{"formula": "H₆MnNa₃", "sg": "R3̄, No. 148", "xc": "PET-OMat-S (machine-learned potential)", "remark": "without LO-TO splitting", "highest zone-center phonon [cm⁻¹]": 1789}
{"formula": "BiBr₆CdCs", "sg": "P312, No. 149", "xc": "r2SCAN meta-GGA", "lattice constant a [Å]": 7.314, "lattice constant c [Å]": 8.151, "density [g/cm³]": 4.105, "mean distance to the nearest neighbour [Å]": 2.897}
{"formula": "O₂RbSc", "sg": "R3̄m, No. 166", "xc": "DFT (PBEsol)", "volume [Å³ per atom]": 16.3, "observed": "O2RbSc (P63/mmc): volume = 14.63 Å³/atom (diffraction)"}
{"formula": "FeSbV", "sg": "P6₃/mmc, No. 194", "xc": "HSE12", "remark": "doubtful", "lowest optical phonon at the zone centre (negative if imaginary) [cm⁻¹]": -531.5}
{"formula": "AlCo₃W₂", "sg": "Cmmm, No. 65", "case": "(001)-plane biaxial strain: -2.4%", "xc": "HSE06 hybrid DFT", "density of states within about 0.2 eV of the Fermi level [states/eV per atom]": 0.365, "energy relative to the unstrained cell [meV/atom]": 23.25, "mean in-plane stress, positive in tension [GPa]": -13.08}
{"formula": "AlIn₄N₅", "sg": "I4̄m2, No. 119", "xc": "r2SCAN meta-GGA", "remark": "without LO-TO splitting", "highest zone-center phonon [cm⁻¹]": 661}
{"formula": "AlBN2", "sg": "P-4m2", "case": "+1.5% biaxial strain in the (110) plane", "xc": "r2SCAN meta-GGA", "energy relative to the unstrained cell [meV/atom]": 5.138, "mean in-plane stress, positive in tension [GPa]": 6.962}
{"formula": "Ca₃MgO₄", "sg": "Cmmm, No. 65", "xc": "rigid-ion Morse (force field)", "volume [Å³ per atom]": 12.7}
{"formula": "B₂Mo₂W", "sg": "P4/mbm, No. 127", "xc": "HSE06 hybrid DFT", "density of states within about 0.2 eV of the Fermi level [states/eV per atom]": 0.398}
{"formula": "S₂Sn", "sg": "R3̄m, No. 166", "xc": "DFT-LDA", "formation energy [eV per atom]": -0.50, "observed": "S2Sn (P-3m1): formation enthalpy = -40 kcal/mol (298 K)"}
{"formula": "AlCuSe₂", "sg": "P4₂/m, No. 84", "case": "(001)-plane biaxial strain: +2.25%, cell clamped out of plane", "xc": "r2SCAN meta-GGA", "energy relative to the unstrained cell [meV/atom]": 1.957, "mean in-plane stress, positive in tension [GPa]": 0.477}
{"formula": "HgSTe₃Zn₃", "sg": "P3m1, No. 156", "case": "(101̄0)-plane biaxial strain: +0.8%", "xc": "r2SCAN meta-GGA", "remark": "without LO-TO splitting", "highest zone-center phonon [cm⁻¹]": 300}